Formula	Symmetry	System	Method	Remark	Result	observed
PbBr2	R-3m	sheet, 3 layers	rVV10	-	valence band maximum below the vacuum level 6.96 eV	-
Ti5Ge3	P63/mcm	-	r2SCAN+rVV10	-	DOS within ~0.4 eV of EF 0.667 states/eV per atom	-
AlBN2	P3m1	(11-20) surface, 7.1 Å film	LDA	-	E_vac − E_CBM 2.74 eV	-
MgZn4O5	Imm2	-	PBEsol	-	cell parameter a 3.233 Å; b lattice parameter 16.12 Å; unit cell dimension c 4.544 Å	-
tistarite (Ti2O3)	-	(0001) face, 9.3 Å film	r2SCAN	-	vacuum work function 3.37 eV	Ti2O3 (R-3c): work function = 3.9 eV (single crystal, (10-12) face, UHV cleaved)
Ga2AlBAs4	P3m1	(11-20) face, 3.8 Å film	PBEsol	-	calculated Eg^dir 1.437 eV	-
Ti2VN3	I4/mmm	-	PET-OMat-S (machine-learned potential)	without LO-TO splitting	ω_max(Γ) 588 cm-1	-
ZnTiO3	Pna21	-	rigid-ion Morse (force field)	doubtful	G_Hill 101.8 GPa; polycrystalline Young's modulus (Hill) 253.9 GPa; isotropic Poisson ratio (VRH) 0.247; polycrystalline longitudinal sound velocity 7.522 km/s; transverse wave speed cT in a polycrystalline solid 4.359 km/s; Debye temperature ΘD from the average sound velocity 668.7 K	-
In2AsSb	P3m1	(11-20) face, 6.8 Å film	HSEsol	-	calculated energy band gap 1.29 eV	InAs0.50Sb0.50 (alloy, zinc blende, F-43m): band gap = 0.11 eV (film, 5 K, magneto-infrared transmission)
marcasite-type CuSe2	-	(100) face, 9.9 Å film	PBE+D3(BJ)	doubtful: it includes the strain energy of another functional's geometry	surface energy per unit area 0.74 J/m²	-
MoSSe	P-3m1	nanosheet, 2 layers	PBE+D3(BJ)	-	energy of cleavage 0.59 J/m²	-
MoSi3C4	Cm	-	r2SCAN	-	DOS within ~0.4 eV of EF 0.172 states/eV per atom	-
MgCdZr2Ni4In2	Amm2	-	r2SCAN	-	E_form -0.26 eV per atom	-
TiNbC2	R-3m	-	r2SCAN	-	DOS within ~0.2 eV of EF 0.299 states/eV per atom; Fermi-surface average of vF 6.558 10⁵ m/s	-
AsNbO4	Pna21	-	HSE06@PBE	-	calculated energy band gap 4.46 eV	-
Mo2CSi	Pmn21	-	SevenNet-0 (machine-learned potential)	-	bulk modulus 207 GPa	-
MgHg4Te5	I-4m2	-	PBEsol	-	cell parameter a 4.612 Å; unit cell dimension c 32.30 Å	-
beta-Si3N4	-	(0001) face, 5.9 Å film	LDA	doubtful: it includes the strain energy of another functional's geometry	surface energy per unit area 2.95 J/m²	Si3N4 (phase not stated): mean surface energy = 1.8 J/m² (clean powder)
PbSiGe2	Pmn21	(100) face, 8.4 Å film	PBEsol	-	surface energy per unit area 0.78 J/m²	-
luzonite-type InGa3P4	P-43m	-	LAK	doubtful: it includes the strain energy of another functional's geometry	InP–GaP mixing energy (F-43m endmembers as reference) 28.37 meV per atom	-
SiO2	Cc	(010) face, 8.8 Å film	BLYP+D3(BJ)	-	calculated Eg^dir 1.669 eV	bulk SiO2 (P42/mnm): optical gap = 8.75 eV (single crystal, 290 K, optical absorption threshold)
MoN	P63/mmc	neutral molybdenum monovacancy (VMo) (site 1 of 2), 32-atom cell	RPBE	-	DOS within ~0.4 eV of EF 0.377 states/eV per atom	-
L11 NiCu	-	(11-20) face, 7.5 Å film	PBEsol	-	DOS within ~0.2 eV of EF 1.077 states/eV per atom; spin polarisation in the vicinity of the Fermi level -54.51 %; largest local magnetic moment (spin contribution) 0.540 μB	-
Sc3InAlN5	I4mm	(110) face, 4.5 Å film	PBEsol	-	surface energy per unit area 1.12 J/m²	-
Mo2WO9	P-3m1	-	r2SCAN	-	mean atomic volume 13.6 Å3/atom	-
HfZrO4	P21/m	(010) surface, 5.4 Å film	HSE06@PBE	-	calculated energy band gap 4.92 eV	-
ScInGa2Al4O12	P1	-	PBEsol	-	mass per unit volume 4.649 g cm⁻³; average nearest-neighbor distance 1.845 Å; cell parameter a 6.102 Å; b lattice parameter 6.329 Å; unit cell dimension c 6.614 Å; In–neighbour distance averaged over the 6 closest atoms 2.145 Å	-
RhNiAs	P4/nmm	(100) face, 5.3 Å film	r2SCAN	doubtful	DOS within ~0.2 eV of EF 0.595 states/eV per atom	-
4Hb-TaSe2	P63/mmc	sheet, 1 layer	LDA	-	DOS within ~0.2 eV of EF 0.621 states/eV per atom	-
Sc3In2N5	C2/m	Pb substituting for In, 1 in 6	PBE	-	ΔE_sub 2.36 eV	-
TaNbO5	P1	tantalum-site titanium (TiTa) (site 3 of 3), 1 in 6	r2SCAN+D3(BJ)-ATM	-	total spin moment per cell 1 μB; largest local magnetic moment (spin contribution) 0.099 μB	-
zinc-blende NbN	F-43m	(110) face, 11.8 Å film	PBEsol	doubtful: it includes the strain energy of another functional's geometry	surface energy per unit area 0.88 J/m²	-